First-principles data

Within HSE06, AgMnF3 (Pm-3m) is found to have a largest spin moment on one atom of 4.642 μB. Within MACE-MPA-0 (machine-learned potential), Ti2CoPt2Si4 (P-3m1, #164) is found to have a shear modulus (Hill average) of 45.88 GPa, a Young's modulus (Hill average) of 126.3 GPa, an elastic constant C11 of 232.6 GPa, an elastic constant C12 of 133.7 GPa, an elastic constant C13 of 143.4 GPa and an elastic constant C33 of 228.1 GPa. Within LDA, Fe2Mn3Pt2Ni (Pmm2, #25) is found to have a calculated band gap of 0.00 eV. Within r2SCAN+rVV10, Zr2Al3 (Cmcm) is found to have a formation energy of -0.52 eV/atom. Experiment gives Zr2Al3 (orthorhombic Zr2Al3 type (oF40), Fdd2) a formation enthalpy of -298 kJ/mol (298 K, solution calorimetry in liquid Al). BaAgZn2 (R-3m, #166) was studied in r2SCAN, where its density of states within about 0.2 eV of the Fermi level equals 0.628 states/eV per atom and its mean Fermi velocity equals 5.334 10⁵ m/s. Within LDA, Co4AgFe (Pmm2) is found to have a lowest optical phonon at the zone centre (negative if imaginary) of 84.48 cm⁻¹. Within GW (G0W0 from PBEsol), C7H3F2N (P21/m, #11) (pressurized to 1.5 GPa) is found to have a calculated band gap of 5.70 eV. Within PBEsol, Li2LaYS4 (I-4m2) (on the lattice of Li2YLuS4) is found to have an onset of strong absorption (10 per μm) of 2.579 eV, a reflectance at 589 nm of 26.34 %, a refractive index at 589 nm of 3.105, an extinction coefficient at 589 nm of 0.105, a refractive index at 193 nm of 2.442 and an extinction coefficient at 193 nm of 1.732. 1T-niobium disulphide (under uniaxial strain of +2% in the [11-20] direction) was studied in TPSS, where its density of states within about 0.2 eV of the Fermi level equals 0.625 states/eV per atom and its mean Fermi velocity equals 4.369 10⁵ m/s. Within r2SCAN+D3(BJ), C3H5NS2 (P-1, #2) (pressurized to 4.5 GPa) is found to have a hole mass (harmonic mean over directions) of 0.948 m_e. Mn2Pt3Al (P4mm, #99) (lattice fixed to that of Mn2Au3Al) was studied in PBEsol, where its mean distance to the nearest neighbour equals 2.642 Å and its mean distance from the Pt site to its 10 nearest neighbours equals 2.784 Å. Within r2SCAN+D3(BJ), C34H28N4 (C2/m, #12) (pressurized to 3 GPa) is found to have a lattice constant a of 18.46 Å, a lattice constant b of 6.186 Å, a lattice constant c of 11.92 Å, a density of 1.500 g/cm³, a mean distance to the nearest neighbour of 1.162 Å and a shortest distance from N to its first shell of neighbours of 1.151 Å. As measured, C34H28N4 (C2/m) has b = 6.837 Å (single crystal, 296 K, single-crystal X-ray diffraction, on the paper's own axes). Within r2SCAN-L, Cs2TcF6 (P-3m1, #164) (remark: doubtful: it includes the strain energy of another functional's geometry) is found to have a formation energy of -2.57 eV/atom. Within r2SCAN, Ag3CuRu2 (Amm2, #38) (remark: doubtful: it includes the strain energy of another functional's geometry) is found to have a formation energy of 0.57 eV/atom. Within r2SCAN, antifluorite diberyllium carbide is found to have a formation energy of -0.33 eV/atom. Measurements on it find a formation enthalpy of -28 kcal/mol (cubic). MnFe14Si (Cmmm, #65) (under uniaxial strain of +1.5% in the [100] direction) was studied in PET-OMat-S (machine-learned potential), where its volume equals 11.3 Å³/atom.